| crystal | space group | system | experiment | theory | remark | result |
|---|---|---|---|---|---|---|
| SnHf2SiO8 | Cmm2, #35 | (010) biaxial strain, ε∥ = +1.5%, ε⊥ = 0 | - | mBJ | - | conduction-band effective mass 0.55 m_e |
| Nb2CN | P-3m1, #164 | (0001) biaxial strain, ε∥ = +2%, ε⊥ = 0 | - | PET-OMat-S (machine-learned potential) | without LO-TO splitting | top zone-centre optical mode 656 cm-1 |
| In2GaAlO6 | R3 | - | - | MACE-MPA-0 (machine-learned potential) | - | isotropic shear modulus μ (Hill approximation) 79.49 GPa; E_VRH 207.9 GPa; elastic tensor component C11 314.4 GPa; elastic tensor component C12 152.3 GPa; elastic tensor component C13 109.7 GPa; elastic tensor component C33 262.9 GPa |
| Ga2Al2P3As | Pm | +2.4% biaxial strain in the (100) plane | - | DFT-PBEsol | without LO-TO splitting | top zone-centre optical mode 406 cm-1 |
| InGa2PSb2 | P3m1, #156 | - | - | PET-OMat-S (machine-learned potential) | - | volume 29 Å³ per atom |
| CdCuO2 | R3m | +1% uniaxial strain along [0001], other dimensions held | - | WC | - | density of states within about 0.2 eV of the Fermi energy 0.755 states/eV per atom; average band velocity magnitude at EF 2.059 10⁵ m/s; largest atomic spin magnetic moment 0.000 μB; E(ε) − E(0) 0.753 meV per atom; uniaxial stress σ (positive in tension) 1.860 GPa |
| orthorhombic ScGdO3 | - | +1.6% [010] uniaxial strain | - | PET-OMat-S (machine-learned potential) | - | E(ε) − E(0) 1.577 meV per atom; uniaxial stress σ (positive in tension) 2.400 GPa |
| zinc blende BeSe | F-43m, #216 | - | - | DFT-PBE | - | volume 17 Å³ per atom |
| alpha-Ti | - | +0.5% [1-100] uniaxial strain | unstrained Ti (P63/mmc): volume = 17.66 Å³/atom (diffraction) | DFT (LDA) | - | volume 16 Å³ per atom |
| Zn6SeTe5 | Cmmm, #65 | - | - | DFT-r2SCAN | - | calculated density 6.657 g/cm3; ⟨dNN⟩ 2.738 Å; cell parameter a 5.612 Å; cell length b 17.60 Å; lattice parameter c 5.603 Å; average nearest-neighbor distance at the 6-coordinate Zn site 2.851 Å |
| GaInS2 | P6_3mc, #186 | +3% biaxial strain parallel to (0001) | - | r2SCAN+D3(BJ) | - | volume 25 Å³ per atom |
| ZnMg2O3 | P-3m1, #164 | -1.2% [0001] uniaxial strain | - | DFT-PBE | - | mean lateral strain ε_lat 0.246 % |
| cubic SrF2 | - | - | - | GW (G0W0 from PBE) | - | calculated minimum direct band gap 10.08 eV |
| VTi2C3 | Immm, #71 | - | - | TPSS | - | calculated band gap 0.0 eV |
| Ta2NbHf2C5 | Imm2, #44 | - | - | DFT-PBEsol | doubtful: the k-mesh, or the interpolation on it, may be too coarse | density of states within about 0.2 eV of the Fermi energy 0.312 states/eV per atom |
| HgNa4As2 | R-3m, #166 | - | - | DFT-PBEsol | - | directionally averaged hole effective mass (harmonic mean) 0.584 m_e; isotropic shear modulus μ (Hill approximation) 10.68 GPa; E_VRH 27.58 GPa; elastic tensor component C11 42.57 GPa; elastic tensor component C12 10.27 GPa |
| CsRb3Se6 | Cm | -1.5% biaxial strain in the (001) plane | - | HSE06@PBE | - | calculated minimum direct band gap 1.487 eV |
| VGeO4 | Cmmm, #65 | constrained to the MnGeO4 lattice | - | DFT-PBEsol | - | total magnetic moment per atom 0.2 Bohr magnetons per atom |
| Cu2PF | P-4m2 | - | - | vdW-DF-cx | doubtful: it relaxed to a cell whose proportions differ from the given one's by over 8% | volume 14 Å³ per atom |
| InGa3N4 | P-43m | - | In0.25Ga0.75N (alloy, wurtzite, P63mc): band gap = 2.71 eV (film, spectroscopic ellipsometry) | vdW-DF2 | - | calculated minimum direct band gap 0.409 eV |
| MoTa3 | P4/mmm, #123 | - | - | DFT-r2SCAN | - | density of states within about 0.2 eV of the Fermi energy 1.038 states/eV per atom |
| PtFeB2 | Amm2, #38 | - | - | DFT-PBE | - | volume 9 Å³ per atom |
| Zn2SbBr | P3m1, #156 | - | - | PBE+D3(BJ) | - | volume 29 Å³ per atom |
| Co2Pt4Ge3 | Amm2, #38 | -0.5% biaxial strain parallel to (001) | - | DFT-PBE | - | density of states within about 0.2 eV of the Fermi energy 0.658 states/eV per atom; spin polarization near the Fermi level -42.21 %; largest atomic spin magnetic moment 0.782 μB; E(ε) − E(0) 0.380 meV per atom; direction-averaged in-plane stress σip (positive for tension) -0.712 GPa |
| B2NP | R3m, #160 | (0001) biaxial strain, ε∥ = +1.5%, ε⊥ = 0 | - | GW (G0W0 from PBE) | - | calculated band gap 1.5 eV |
| AlGa4N5 | R-3m, #166 | - | - | DFT-PBEsol | - | conduction-band effective mass 0.26 m_e |
| Al2RuWTi | I4mm, #107 | - | - | MACE-MPA-0 (machine-learned potential) | - | compression modulus 199 GPa |
| Se | Pm-3m | - | Se (grey, P3121): density = 4810 kg/m³ | PBE+D3(BJ) | - | calculated density 6.050 g/cm3; ⟨dNN⟩ 2.788 Å; cell parameter a 2.788 Å; min. NN distance for Se 2.788 Å |
| ZrHfSiGeO8 | Cm, #8 | - | - | vdW-DF | - | directionally averaged hole effective mass (harmonic mean) 5.001 m_e |
| willemite-II Si3N4 | I-43d, #220 | +1% biaxial strain parallel to (111) | - | GFN1-xTB (tight binding) | doubtful | directionally averaged hole effective mass (harmonic mean) 2.245 m_e |
| GeHg2SnO5 | P3m1 | - | - | PBE+D3(BJ) | - | volume 15 Å³ per atom |
| Sn2In2AuSb | R3m, #160 | +2.4% biaxial strain parallel to (0001) | - | PET-MAD-S 1.6 (machine-learned potential) | - | E(ε) − E(0) 5.709 meV per atom; direction-averaged in-plane stress σip (positive for tension) 1.325 GPa |